Simulation summary

[DFT (PBEsol)] SiO₂ (silicon dioxide) [Pna2₁]: formation energy from the elements = -2.89 eV per atom; vs lab value: SiO2 (alpha quartz, P3121): formation enthalpy -910.7 kJ/mol (single crystal, 298.15 K)
[DFT (PBEsol)] Ti2PtNiGe2 [R3m], (11-20) surface, 4.1 Å film: average nearest-neighbor distance ⟨dNN⟩ = 2.352 Å, film thickness measured between the outermost atomic centers = 2.185 Å, shortest interatomic contact = 2.232 Å
[DFT (PBEsol)] HfMg₂O₁₀Ti₂Zr [Cm]: hole effective mass (harmonic mean over directions) = 3.062 m_0, mixing enthalpy with respect to Amm2 MgZrTiO₅ and Amm2 MgHfTiO₅ = 0.030 meV per atom
[PET-OMat-S (machine-learned potential)] PbSnTe₂ [R3̄m], neutral tin on the tellurium site, 28-atom supercell, referenced to the pure elements: energy of formation = 1.53 eV
[PBE+D3(BJ)] Zr2Sn2SSe7 [Cm], sheet, 2 layers: electron work function = 5.87 eV
[DFT (PBE)] (100)-oriented GeO₄Si surface [Cmmm], 9.2 Å thick film: CBM depth below vacuum = 5.42 eV
[DFT (PBEsol)] RbAu4In6 [P-6m2], neutral Au-on-In antisite (11-fold site), 33-atom cell (remark: doubtful): DOS within ~0.4 eV of EF = 0.309 states/eV per atom
[WC] Al₁₀As₄PSb₅ [P1], neutral missing aluminum atom (site 4 of 10), 40-atom supercell, referenced to the pure elements (remark: doubtful: it includes the strain energy of another functional's geometry): energy of formation = 2.86 eV
[DFT-LDA] Mo₂SeTe₃ [P3m1], substitutional antimony impurity at the tellurium site (site 3 of 3), 1 of 12 replaced (remark: doubtful): net spin magnetisation per cell = 0.000 μB, max. atomic spin moment ms = 0.000 μB
[DFT (PBEsol)] GePdTi [P6̄2m]: volume = 15.2 Å³ per atom; vs lab value: volume 15.52 Å³/atom (293 K, diffraction)
[HSE06@PBE] 3R-molybdenum diselenide, two-dimensional structure, 2L (remark: doubtful): IP = 5.14 eV
[DFT (PBEsol)] (111)-oriented AuSn₂ surface [Fm3̄m], 7.7 Å thick film: electron work function = 4.02 eV
[DFT (PBE)] Sn (tin) [Fm3̄m], (111) surface plane, 10.9 Å thick film: electron work function = 4.14 eV; vs lab value: Sn (β (white tin), I41/amd): work function 4.3 eV (photoelectric)
[DFT (PBE)] NiPt₃Sb₄Y₄ [P4̄3m]: volume = 23.5 Å³ per atom
[PET-MAD-S 1.6 (machine-learned potential)] MoN₃Nb₂ [Cmcm]: isotropic shear modulus μ (Hill approximation) = 161.7 GPa, VRH-averaged elastic modulus E = 401.1 GPa, ν (Hill average) = 0.240, longitudinal sound velocity vl (polycrystalline) = 7.442 km s⁻¹, vt (polycrystal) = 4.352 km s⁻¹, Debye temperature from elastic constants = 656.3 K
[r2SCAN meta-GGA] (110)-oriented AlNbRu₂ surface [Fm3̄m], 6.4 Å thick film: electron work function = 4.55 eV